Computed values

Compound, Space group, Functional, Isotropic Eliashberg T_c (r2SCAN) [K], measured
C40 tantalum disilicide, P6_222, isotropic Eliashberg theory in r2SCAN, 0.3, superconducting temperature = 0.35 K (on a single crystal)
Zr3GeN, Cmcm, isotropic Eliashberg theory in r2SCAN, 0.2, -
CdCu4Hf, F-43m, isotropic Eliashberg theory in r2SCAN, 0.0, -
AlZr2Si, Amm2, isotropic Eliashberg theory in r2SCAN, 0.0, -
HfZr5Zn4, P4mm, isotropic Eliashberg theory in r2SCAN, 0.1, -
PdSmGe, Pnma, isotropic Eliashberg theory in r2SCAN, 2.8, -
Zr5O2N, C2/c, isotropic Eliashberg theory in r2SCAN, 1.3, -
LaYMg4, F-43m, isotropic Eliashberg theory in r2SCAN, 3.4, -
Ga3ZnZr4, Imm2, isotropic Eliashberg theory in r2SCAN, 0.8, -
InAgZr6, Pm-3, isotropic Eliashberg theory in r2SCAN, 1.1, -
TiNb3C4, Cmmm, isotropic Eliashberg theory in r2SCAN, 11.0, -
Sn3Cu2Pr2, Cmcm, isotropic Eliashberg theory in r2SCAN, 0.0, -
β-elemental tantalum, P4_2/mnm, isotropic Eliashberg theory in r2SCAN, 2.6, "Ta (Im-3m): superconducting temperature = 4.48 K (polycrystal, annealed wire)"
ScTi3N4, Pm-3m, isotropic Eliashberg theory in r2SCAN, 7.5, -
Zr2ScN3, I4/mmm, isotropic Eliashberg theory in r2SCAN, 4.2, -
AlNb2C MAX phase, P6_3/mmc, isotropic Eliashberg theory in r2SCAN, 0.1, superconducting temperature = 0.44 K (roughly)